Neutral antisite gold on the yttrium sublattice in Ca2YAu3 in Cmmm (supercell size: 24 atoms) was studied in HSE06 hybrid DFT, where its density of states within about 0.4 eV of the Fermi energy equals 0.509 states/eV per atom.
The (10-11) surface of MgNi4P2 in R-3m (9.7 Å film) was studied in HSE12, where its calculated band-gap energy equals 0.00 eV.
A neutral phosphorus self-interstitial in Zr3Pd4P4 in Immm (supercell size: 33 atoms) was studied in OFR2 (remark: doubtful: the cell, or its vacuum, may be too small for this result), where its density of states within about 0.4 eV of the Fermi energy equals 0.385 states/eV per atom.
Within r2SCAN+D3(BJ)-ATM, neutral antisite zinc on the bromine sublattice in RbZn2BO3Br2 in R32 (supercell size: 36 atoms) is found to have a calculated maximum bandgap in the neighbourhood of the Fermi energy of 2.686 eV and a calculated E_gap (HOMO-LUMO) of 1.037 eV. Experiment gives undoped RbZn2BO3Br2 (R32) an optical gap of 5.79 eV (UV absorption edge).
Cu2HgSiTe2S2 in Fmm2 was studied in HSE06 hybrid DFT, where its mean atomic volume equals 23.9 Å^3/atom.
The (11-20) surface of BaNiCu2 in R-3m (4.2 Å film) was studied in HISS, where its workfunction equals 3.33 eV.
A freestanding sheet of ZrSe2Cl2 in C2/m (2 layers thick) was studied in r2SCAN+D3(BJ), where its cleavage energy Ecl equals 0.27 J/m².
PoSe3(001) surface in Im-3m (slab thickness = 14.7 Å) was studied in HSE06 hybrid DFT, where its calculated band-gap energy equals 0.00 eV.
The (11-20) surface of Ag2Cu2In in R-3m (10.1 Å film) was studied in r2SCAN meta-GGA, where its surface energy σ equals 0.60 J/m².
Within DFT-LDA, a neutral arsenic vacancy (site 4 of 4) in Ga7P3As4 in Imm2 (28-atom host supercell, chemical potentials taken from the elemental phases) (remark: doubtful: it includes the strain energy of another functional's geometry) is found to have a formation enthalpy of 3.12 eV.
InAlPSb in Cc was studied in TASK, where its calculated smallest direct gap equals 2.051 eV.
Pb substituting for Si in ThSi2-type YSi2 in I41/amd (1 in 20) was studied in OFR2, where its density of states within about 0.4 eV of the Fermi energy equals 0.407 states/eV per atom.
A (001) slab of Mg2C3 (magnesium sesquicarbide) in Pnnm (slab thickness = 7.4 Å) was studied in MS-PBEl, where its ionisation energy equals 3.62 eV.
K2Li4LuScSb4 in C2/m was studied in HSE06 hybrid DFT (remark: doubtful: it includes the strain energy of another functional's geometry), where its excess enthalpy over a mechanical mixture of P-3m1 KLi2LuSb2 and P-3m1 KLi2ScSb2 equals 2.932 meV atom⁻¹.
Within r2SCAN+SOC, Ge substituting for C (site 6 of 6) in Ta2NbSi3C6 in P3m1 (1 in 24) is found to have a substitutional energy of 3.02 eV.
Within GGA-PBEsol, a neutral palladium vacancy (next to 4 La and 8 Pd) in LaPd6Bi in P4/mmm (32-atom host supercell, chemical potentials taken from the elemental phases) is found to have a formation enthalpy of 1.34 eV.
A neutral nickel vacancy in Ag2Cu3NiSn2 in Pm (supercell size: 32 atoms) was studied in r2SCAN meta-GGA, where its density of states within about 0.4 eV of the Fermi energy equals 0.348 states/eV per atom.
Within PET-MAD-S 1.6 (machine-learned potential), Ti4AlCN2 in P63/mmc is found to have an elastic stiffness constant C44 of 161.1 GPa and a Poisson's ratio (Voigt–Reuss–Hill average) of 0.184.
Within GGA-PBEsol, Cu substituting for Ga in L12 Fe3Ga in Pm-3m (1 in 8) is found to have an a-axis lattice constant of 3.590 Å, an average bond length at the dopant site (12 nearest neighbors) of 2.523 Å and a change in cell volume per atom of -0.730 %.
Within rVV10, Sn5Ge2Si5 in Pm (remark: doubtful) is found to have a density of states within about 0.4 eV of the Fermi energy of 0.121 states/eV per atom.
Be2Si2AsP3 in C2 was studied in HSE06 hybrid DFT, where its incompressibility equals 97 GPa.
A gallium-for-tellurium substitution in paratellurite (tellurium dioxide) (1/8 substitution) was studied in TASK, where its net spin magnetisation per cell equals 1 μB and its max. atomic spin moment ms equals 0.123 μB.
Mg4In5Ga in P-1 was studied in GGA-PBEsol, where its ΔEf equals -0.09 eV per atom.
P substituting for Te (3-fold site) in GeBi2Te4 in R-3m (1 in 16) was studied in vdW-DF3-opt1, where its substitutional energy equals 1.07 eV.
A freestanding sheet of SnZnS2 in Cm (2 layers thick) was studied in r2SCAN+D3(BJ) (remark: doubtful), where its conduction band minimum below the vacuum level equals 4.07 eV.
Within r2SCAN meta-GGA, Ni2PdSn4 in C2/m (remark: doubtful: the k-mesh, or the interpolation on it, may be too coarse) is found to have an a-axis lattice constant of 7.201 Å and a b-axis lattice constant of 4.149 Å.
Within GGA-PBEsol, Sc6As2S in C2/m is found to have a lowest optical-branch frequency at the BZ center (negative for an imaginary mode) of 105.9 cm^-1.
Within HSE12s, Fe2Co(110) surface in I4/mmm (slab thickness = 4.0 Å) (remark: doubtful: the cells may be in different spin or electronic states, so their differences needn't come from the stated change) is found to have a net magnetization of 2.88 μ_B/atom.
Within SevenNet-0 (machine-learned potential), RhPtNiAl3 in P4mm is found to have an incompressibility of 171 GPa.
The (010) surface of Ni5Si in Cmmm (10.2 Å film) was studied in HSE06 hybrid DFT, where its calculated band-gap energy equals 0.00 eV.
Within HSE06 hybrid DFT, an oxygen-for-nitrogen substitution (site 1 of 7) in Ga4Al3N7 in R3m (O doping level: 4.76%) is found to have a calculated maximum bandgap in the neighbourhood of the Fermi energy of 2.916 eV and a calculated E_gap (HOMO-LUMO) of 0.000 eV.
Rb4CdP2 in R-3m was studied in GGA-PBEsol, where its mean atomic volume equals 39.2 Å^3/atom.